DFT results

At the v2-sregTM level, cubic BaFeO3 [Pm-3m] shows an electronic density of states near the Fermi level (within about 0.2 eV) of 0.227 states/eV per atom, a spin polarization ratio near the Fermi energy of -12.30 % and a maximum site-projected spin moment of 3.049 μB.

According to PBE0, KTlCu4Nb2S8 [Pm] has a calculated direct gap Eg,dir of 3.348 eV.

According to PBEsol, CuAgHgSnSe4 [I-4] has a V/N of 25.7 A^3/atom.

At the r2SCAN level, Lu3ScSe3O4 [Amm2] shows a V/N of 16.6 A^3/atom.

According to HSE06, TiTaMo2 [F-43m] has a bulk modulus of 219 GPa.

According to optB86b-vdW+SOC, MnC2 [P6/mmm] (on the lattice of MnB2) has a magnetization M of 0.00 μB per atom.

According to r2SCAN+SOC, ditungsten nitride [P6_3/mmc] has a V/N of 12.1 A^3/atom.

At the PBEsol level, BaBiAsO6 [P312] shows a ΔEf of -1.62 eV/atom.

At the PET-OMAD-S (machine-learned potential) level, RbAlSi [P6_3/mmc] shows a bulk modulus of 31 GPa.

According to MACE-MPA-0 (machine-learned potential), NbIrPb [F-43m] has a ΔEf of -0.09 eV/atom.

According to r2SCAN, AlB2-type niobium diboride [P6/mmm] has a 300 K lattice-scattering resistivity in the basal plane of 9.966 μΩ-cm, a phonon-limited resistivity along the c axis at 300 K of 9.840 μΩ-cm, a λ of 0.801 and a mean free path le of conduction electrons at 300 K of 6.671 nm. When it is measured, the resistivity is 32 μΩ cm (hexagonal) and the electron–phonon coupling constant is 0.36 (polycrystal, by McMillan's formula, McMillan formula from calorimetric Tc and Debye temperature).

At the SOGGA level, Pb3Ge11 [R3m] (remark: doubtful: it includes the strain energy of another functional's geometry) shows a ΔEf of 0.19 eV/atom.

According to r2SCAN, YAlSbAsO8 [I-4m2] has a lowest optical-branch frequency at the BZ center (negative for an imaginary mode) of -219.5 cm⁻¹, a relative permittivity εr (electronic contribution, averaged over directions) of 3.724, an orientationally averaged refractive index in the long-wavelength limit of 1.930 and an optical anisotropy Δn (ne − no) of 0.139.

At the GFN1-xTB (tight binding) level, InGa5P6 [P3m1] shows a lowest optical-branch frequency at the BZ center (negative for an imaginary mode) of 39.69 cm⁻¹.

According to LDA, CdAs2PbO6 [R3] has a V/N of 14.9 A^3/atom.

According to r2SCAN, SrCaAuAg [Amm2] has a λ of 0.292 and a mean free path le of conduction electrons at 300 K of 10.90 nm.

According to GFN1-xTB (tight binding), In5Al3P8 [R3m] has a V/N of 24.6 A^3/atom.

At the rSCAN level, Sc3ZnAl2 [P4/mmm] (+3% biaxial strain in the (110) plane) shows an electronic density of states near the Fermi level (within about 0.2 eV) of 0.526 states/eV per atom.

At the r2SCAN level, InGaAl4N3P3 [Cm] (+1.5% uniaxial strain along [100]) shows an E_strain of 1.898 meV per atom and a uniaxial tensile stress (negative in compression) of 2.570 GPa.

At the PBEsol level, PtCuGa4 [P4/mmm] shows a V/N of 16.6 A^3/atom.

According to HSE06, SiGe2 [P-3m1] has a calculated VBM–CBM gap of 1.04 eV.

According to PET-MAD-S 1.6 (machine-learned potential), B3 beryllium monosulfide has a bulk modulus of 95 GPa. Experiment gives it a bulk modulus of 105 GPa.

According to WC, MgZr2Rh3 [P4/mmm] (in the MgTi2Rh3 lattice) has an electronic density of states near the Fermi level (within about 0.2 eV) of 0.627 states/eV per atom.

According to HSE06, Ag3CoAl4 [P4/mmm] has a calculated VBM–CBM gap of 0.00 eV.